Calculated properties

compound; space group; theory; result; experimental value
MgPd2Ag; P4/mmm; r²SCAN; "elastic constant C13 117.1 GPa; elastic constant C33 143.8 GPa; elastic constant C44 77.54 GPa; Poisson's ratio (Hill average) 0.345; longitudinal speed of sound in a polycrystal 4.475 km/s; transverse speed of sound in a polycrystal 2.175 km/s"; -
CsNa₂Sb; R3̄m; PBEsol; "elastic constant C13 2.48 GPa; elastic constant C33 9.46 GPa; elastic constant C44 6.26 GPa; Poisson's ratio (Hill average) 0.171; longitudinal speed of sound in a polycrystal 2.616 km/s; transverse speed of sound in a polycrystal 1.648 km/s"; -
TaRuGe; P6̄m2; WC; "elastic constant C13 107.1 GPa; elastic constant C33 410.9 GPa; elastic constant C44 63.33 GPa; Poisson's ratio (Hill average) 0.333; longitudinal speed of sound in a polycrystal 5.247 km/s; transverse speed of sound in a polycrystal 2.627 km/s"; -
ZnTe; R3̄m; r2SCAN+D3(BJ); "elastic constant C13 8.12 GPa; elastic constant C33 27.05 GPa; elastic constant C44 8.03 GPa; Poisson's ratio (Hill average) 0.247"; ZnTe (F-43m): Poisson's ratio 0.3 (isotropic average of measured elastic constants)
CoRh; P4/nmm; PBEsol; "elastic constant C13 187.9 GPa; elastic constant C33 343.6 GPa; elastic constant C44 180.2 GPa; largest spin moment on one atom 1.585 μB; magnetocrystalline anisotropy (positive for an easy axis) -0.054 meV/atom; magnetocrystalline anisotropy per volume (positive for an easy axis) -0.721 MJ/m³"; -
Cd₂ZnSe₂Te; I4̄m2; AM05; "elastic constant C13 43.62 GPa; elastic constant C33 61.87 GPa; elastic constant C44 17.54 GPa; Poisson's ratio (Hill average) 0.366; longitudinal speed of sound in a polycrystal 3.513 km/s; transverse speed of sound in a polycrystal 1.613 km/s"; -
B5PAs2Sb2; I-4m2; PBEsol; "elastic constant C13 70.30 GPa; elastic constant C33 249.2 GPa; elastic constant C44 126.7 GPa; Poisson's ratio (Hill average) 0.168; Vickers hardness (empirical estimate) 16.55 GPa; longitudinal speed of sound in a polycrystal 7.154 km/s"; -
Hg₂Zn₅Te₇; I4̄m2; r²SCAN; "elastic constant C13 38.06 GPa; elastic constant C33 65.38 GPa; elastic constant C44 27.55 GPa; Poisson's ratio (Hill average) 0.306; longitudinal speed of sound in a polycrystal 3.436 km/s; transverse speed of sound in a polycrystal 1.816 km/s"; -
Co₄Ga₃Sn; R3̄m; PBEsol; "elastic constant C13 132.8 GPa; elastic constant C33 238.0 GPa; elastic constant C44 68.84 GPa; largest spin moment on one atom 0.595 μB; Poisson's ratio (Hill average) 0.330; longitudinal speed of sound in a polycrystal 5.361 km/s"; -
HfGeN₂O; I4mm; r²SCAN; "elastic constant C13 102.0 GPa; elastic constant C33 318.8 GPa; elastic constant C44 20.61 GPa; Poisson's ratio (Hill average) 0.393"; -
FeNi7; P-6m2; LDA; "elastic constant C13 157.7 GPa; elastic constant C33 440.4 GPa; elastic constant C44 75.64 GPa; largest spin moment on one atom 2.672 μB; magnetocrystalline anisotropy (positive for an easy axis) -0.003 meV/atom; magnetocrystalline anisotropy per volume (positive for an easy axis) -0.049 MJ/m³"; -
PtAg3; I4/mmm; PBEsol; "elastic constant C13 142.0 GPa; elastic constant C33 181.4 GPa; elastic constant C44 70.49 GPa; Poisson's ratio (Hill average) 0.370; longitudinal speed of sound in a polycrystal 3.985 km/s; transverse speed of sound in a polycrystal 1.812 km/s"; -
MgTaCo₆; P4/mmm; PBEsol; "elastic constant C13 178.0 GPa; elastic constant C33 238.4 GPa; elastic constant C44 116.0 GPa; largest spin moment on one atom 1.615 μB; Poisson's ratio (Hill average) 0.332; longitudinal speed of sound in a polycrystal 5.538 km/s"; -
Pt₅Co₂Sn; I4/mmm; r²SCAN; "elastic constant C13 168.3 GPa; elastic constant C33 266.6 GPa; elastic constant C44 55.23 GPa; largest spin moment on one atom 2.194 μB; Poisson's ratio (Hill average) 0.367; longitudinal speed of sound in a polycrystal 4.162 km/s"; -
Fe4Co5; I4/mmm; r²SCAN; "elastic constant C13 141.6 GPa; elastic constant C33 300.8 GPa; elastic constant C44 143.0 GPa; largest spin moment on one atom 2.971 μB; Poisson's ratio (Hill average) 0.260; longitudinal speed of sound in a polycrystal 6.373 km/s"; -
ordered Sr₀.₈Ca₀.₂O; I4/m; PBEsol; "elastic constant C13 49.53 GPa; elastic constant C33 190.5 GPa; elastic constant C44 57.36 GPa; Poisson's ratio (Hill average) 0.235; longitudinal speed of sound in a polycrystal 6.128 km/s; transverse speed of sound in a polycrystal 3.608 km/s"; -